Calculated properties

With HSE06 hybrid DFT, we obtain for RuGaCl₆ (space group R3̄) (-1.5% biaxial strain in the (0001) plane) a largest spin moment on one atom of 0.800 μB, an energy relative to the unstrained cell of 1.983 meV/atom and a mean in-plane stress, positive in tension of -1.056 GPa.
Calculations on Mg₃MnO₄ (space group Pmmm) (-1.6% biaxial strain in the (010) plane) with DFT (PBEsol) yield a largest spin moment on one atom of 4.304 μB, a magnetocrystalline anisotropy (positive for an easy axis) of 0.000 meV/atom, a magnetocrystalline anisotropy per volume (positive for an easy axis) of -0.006 MJ/m³, an orbital moment of the most magnetic element of -0.001 μB, an energy relative to the unstrained cell of 5.083 meV/atom and a mean in-plane stress, positive in tension of -5.217 GPa.
Calculations on UPt (space group Cmcm) (+3.6% biaxial strain in the (001) plane) with PBEsol+SOC (remark: doubtful: a label or description may not fit the structure that was computed) yield a largest spin moment on one atom of 0.667 μB.
Calculations on Au₄CoSn₂S₇ (space group C2) with optB86b-vdW (remark: not the ground state) yield a largest spin moment on one atom of 2.199 μB.
With MGGAC, we obtain for EuOBr (europium oxybromide) (space group P4/nmm) (+2.4% uniaxial strain along [001], other dimensions held) a largest spin moment on one atom of 5.907 μB.
Calculations on trippkeite copper(II) metaarsenite with DFT-LDA yield a largest spin moment on one atom of 0.000 μB.
With HISS, we obtain for CeCu₂BiO₂Se₂ (space group P4mm) a largest spin moment on one atom of 0.925 μB.
Calculations on CuPbF6 (space group P-3) with HSE06 hybrid DFT (remark: doubtful) yield a largest spin moment on one atom of 1.197 μB.
With DFT (PBEsol), we obtain for SrCuCrS₃ (space group P2₁/m) (spins up-down-up-down) a largest spin moment on one atom of 2.746 μB and an energy relative to the parallel start of 14.22 meV per Cr atom.
Calculations on Ba₂CoPO₆ (space group Fm3̄m) (spins alternating (001) planes) with DFT (PBEsol) (remark: doubtful: the result may have an error that comes from the set-up or the analysis) yield a largest spin moment on one atom of 2.614 μB.
With HSE06 hybrid DFT, we obtain for BaFeO₂H (space group P4/mmm) (spins up-up-down) a largest spin moment on one atom of 4.108 μB.
With HSE06 hybrid DFT, we obtain for KSmS₂ (space group R3̄m) a largest spin moment on one atom of 5.156 μB.
Calculations on Ra₂LaOsO₆ (space group Fm3̄m) (+1% biaxial strain in the (001) plane) with r2SCAN meta-GGA yield a largest spin moment on one atom of 2.146 μB, a median energy of the optical transitions of 7.442 eV, an energy relative to the unstrained cell of 2.632 meV/atom and a mean in-plane stress, positive in tension of 2.768 GPa.
Calculations on Fe₃As₂O₈ (space group P1̄) (+2% biaxial strain in the (001) plane) with HSE06 hybrid DFT yield a largest spin moment on one atom of 3.557 μB, an energy relative to the unstrained cell of 4.681 meV/atom and a mean in-plane stress, positive in tension of 2.990 GPa.
With PBEsol+SOC, we obtain for YCoF₆ (space group R3̄) a largest spin moment on one atom of 3.114 μB and a largest orbital moment on one atom, in size of 0.272 μB.
Calculations on K2NiF4-type Rb₂NiF₄ (spins up-up-down) with WC yield a largest spin moment on one atom of 1.691 μB and an energy relative to the parallel start of 0.014 meV per Ni atom.
With r2SCAN meta-GGA, we obtain for Rb₂CuCrCl₆ (space group P3̄m1) (spins 120° spiral) a largest spin moment on one atom of 2.731 μB and an energy relative to the parallel start of -0.003 meV per Cr atom.
Calculations on Mn₂GeBr₆ (space group P3̄1m) with DFT-LDA yield a largest spin moment on one atom of 4.218 μB, a magnetocrystalline anisotropy (positive for an easy axis) of 0.011 meV/atom, a magnetocrystalline anisotropy per volume (positive for an easy axis) of 0.069 MJ/m³ and an orbital moment of the most magnetic element of 0.021 μB.
With r2SCAN meta-GGA, we obtain for CoSnO3 (space group R-3) a largest spin moment on one atom of 2.696 μB.
With DFT-LDA, we obtain for Ca2MnO3 (space group Immm) (+3.6% uniaxial strain along [010], other dimensions held) a largest spin moment on one atom of 4.296 μB.
Calculations on wolframite-type manganese molybdate (-2.25% biaxial strain in the (001) plane, other dimensions held) with r2SCAN meta-GGA yield a largest spin moment on one atom of 4.309 μB, an energy relative to the unstrained cell of 11.07 meV/atom and a mean in-plane stress, positive in tension of -7.193 GPa.
With mTASK, we obtain for MgMnMo₂O₈ (space group P2) (+1% biaxial strain in the (010) plane) a largest spin moment on one atom of 4.627 μB.
Calculations on ZnMn₂TiO₆ (space group R3) (+1.5% biaxial strain in the (0001) plane) with revPBE0 yield a largest spin moment on one atom of 4.352 μB.
Calculations on CuFeO₂ (cuprous ferrite) (space group P6₃/mmc) (spins up-down-up-down) with DFT (PBEsol) yield a largest spin moment on one atom of 1.035 μB, an energy relative to the parallel start of 5.523 meV per Fe atom and a density of states within about 0.4 eV of the Fermi level of 0.636 states/eV per atom. In experiments on CuFeO2 (R-3m), the ordered moment is 4.4 μB (for Fe, by neutron diffraction).
Calculations on AgCrP₂S₆ (silver chromium thiophosphate) (space group P2/c) (+2.4% uniaxial strain along [001]) with HSE12s (remark: not the ground state) yield a largest spin moment on one atom of 3.141 μB.
Calculations on CsScMnBr6 (space group P312) with HSE06 hybrid DFT yield a largest spin moment on one atom of 4.572 μB.
With TASK, we obtain for NpOSe (space group P4/nmm) (+0.8% uniaxial strain along [100]) a largest spin moment on one atom of 3.368 μB.
Calculations on NiWO₄ (nickel(II) tungstate) (space group P2/c) with SCAN yield a largest spin moment on one atom of 1.707 μB. Experimentally, it has an ordered moment of 2.25 μB (for Ni, by neutron diffraction, on a single crystal).
With SCAN+rVV10, we obtain for OsTlBr₆ (space group R3̄m) a largest spin moment on one atom of 1.935 μB.
With DFT (PBEsol), we obtain for MgMnF₆ (space group Fm3̄m) (spins up-up-down-down) a largest spin moment on one atom of 2.312 μB and an energy relative to the parallel start of -3.204 meV per Mn atom.
Calculations on VGeO₄ (space group Pmmn) with SOGGA11 yield a largest spin moment on one atom of 0.973 μB.
With HSE06 hybrid DFT, we obtain for Rb3NiO2 (space group P42/mnm) (+1.5% uniaxial strain along [110]) a largest spin moment on one atom of 0.947 μB.